Au1 Cs1 F5 (C2/m, No. 12) by DFT-PBEsol (remark: without LO-TO splitting) => top optical phonon 596 cm-1
dihafnium silicide (I4/mcm, No. 140), -1.2% (001) biaxial strain by hybrid DFT (HSE06) (remark: without LO-TO splitting) => top optical phonon 360 cm-1
Ge2 Mo1 Ru3 (P4/mmm, No. 123) by hybrid DFT (HSE06) (remark: without LO-TO splitting) => top optical phonon 276 cm-1
zinc-blende magnesium telluride by DFT-PBEsol (remark: without LO-TO splitting) => top optical phonon 238 cm-1; vs expt.: MgTe (phase not stated): zone-centre TO phonon = 235 cm⁻¹ (300 K, Raman spectroscopy)
Au1 Ca2 Sb1 (P4/mmm, No. 123) by AM05 (remark: without LO-TO splitting) => top optical phonon 215 cm-1
chalcopyrite CGSe (I-42d, No. 122), uniaxial strain ε = -0.8% along [100] by CHGNet 0.3.0+D3(BJ) (machine-learned potential) (remark: without LO-TO splitting) => top optical phonon 201 cm-1; vs expt.: unstrained CuGaSe2 (I-42d): highest zone-centre phonon = 257 cm⁻¹ (polarised infrared reflectivity)
K6 O2 Te1 (P-31m, No. 162), with the lattice vectors of K6O2Se by DFT-PBEsol (remark: without LO-TO splitting) => top optical phonon 319 cm-1
Al1 Au1 Hf1 (P63/mmc, No. 194) by hybrid DFT (HSE06) (remark: without LO-TO splitting) => top optical phonon 336 cm-1
NbAlCo4 (F-43m) by DFT-PBEsol (remark: without LO-TO splitting) => top optical phonon 405 cm-1
ZrNiAl-type LaPdSn, uniaxial strain ε = +3% along [11-20] by CHGNet 0.3.0 (machine-learned potential) (remark: without LO-TO splitting) => top optical phonon 101 cm-1
Hg1 Mg1 Se2 (I-42d, No. 122), uniaxial strain ε = +2% along [001] by DFT-PBEsol (remark: without LO-TO splitting) => top optical phonon 286 cm-1
Ga2 Ru1 (Fddd, No. 70), +2% (100) biaxial strain by DFT (r2SCAN) (remark: without LO-TO splitting) => top optical phonon 273 cm-1
PtCu5 (P-62m) by DFT-PBEsol (remark: without LO-TO splitting) => top optical phonon 246 cm-1
F1 Mg1 O2 Sb1 (P21/m, No. 11), uniaxially strained by +2% along [001], zero transverse strain by rVV10 (remark: without LO-TO splitting) => top optical phonon 627 cm-1
Mg1 Pb3 S6 Sn2 (P3m1, No. 156) by DFT-PBEsol (remark: without LO-TO splitting) => top optical phonon 274 cm-1
Ag2 Mg1 O4 Si1 (I-42m, No. 121) by DFT-PBEsol (remark: without LO-TO splitting) => top optical phonon 851 cm-1
AgSbTe (C2/m) by DFT-PBEsol (remark: without LO-TO splitting) => top optical phonon 184 cm-1
Ba3 S5 Si1 (I4/mcm, No. 140) by DFT (r2SCAN) (remark: without LO-TO splitting) => top optical phonon 543 cm-1
Au2 Ca1 Mg1 Si1 (I-4m2, No. 119) by MACE-MPA-0 (machine-learned potential) (remark: without LO-TO splitting) => top optical phonon 259 cm-1
Ge1 Hf2 O8 Si1 (I-4m2, No. 119) by DFT-PBEsol (remark: without LO-TO splitting) => top optical phonon 968 cm-1
Cs3 H1 O4 S1 (P-43m, No. 215) by DFT-PBEsol (remark: without LO-TO splitting) => top optical phonon 1052 cm-1
Cs1 F6 K1 Zr1 (P312, No. 149), -3% (10-10) biaxial strain by DFT-PBEsol (remark: without LO-TO splitting) => top optical phonon 563 cm-1
germanium ditelluride (Fdd2, No. 43), +3% (001) biaxial strain by DFT (r2SCAN) (remark: without LO-TO splitting) => top optical phonon 253 cm-1
Ca1 Cu1 Zn1 (P4/nmm, No. 129) by DFT-PBEsol (remark: without LO-TO splitting) => top optical phonon 197 cm-1
2H-tungsten(IV) sulfide (P63/mmc, No. 194), +4.5% shear, axes [0001] and [1-100] by rev-vdW-DF2 (remark: without LO-TO splitting) => top optical phonon 433 cm-1; vs expt.: WS2 (P63/mmc): highest zone-centre phonon = 438 cm⁻¹ (at 300 K, by infrared reflectance, on a pressed pellet)
RhGaS (Pmn21) by DFT (r2SCAN) (remark: without LO-TO splitting) => top optical phonon 399 cm-1
Se2 Sn1 Sr1 (Cm, No. 8) by DFT-PBEsol (remark: without LO-TO splitting) => top optical phonon 161 cm-1
tetrachloroplumbane (I-42m, No. 121), P = 4.5 GPa by PET-OMat-S+D3(BJ) (machine-learned potential) (remark: without LO-TO splitting) => top optical phonon 344 cm-1
Ga1 Hg1 I1 (P3m1, No. 156) by r2SCAN+rVV10 (remark: without LO-TO splitting) => top optical phonon 97 cm-1
Al1 Pd1 Rh1 Zn1 (P4mm, No. 99), uniaxial strain ε = -1.5% along [110] by DFT-PBEsol (remark: without LO-TO splitting) => top optical phonon 335 cm-1
Ir1 Mg1 Sb1 (F-43m, No. 216) by DFT-PBEsol (remark: without LO-TO splitting) => top optical phonon 260 cm-1
C4 Hf1 Si2 W1 (P3m1, No. 156) by DFT-PBEsol (remark: without LO-TO splitting) => top optical phonon 747 cm-1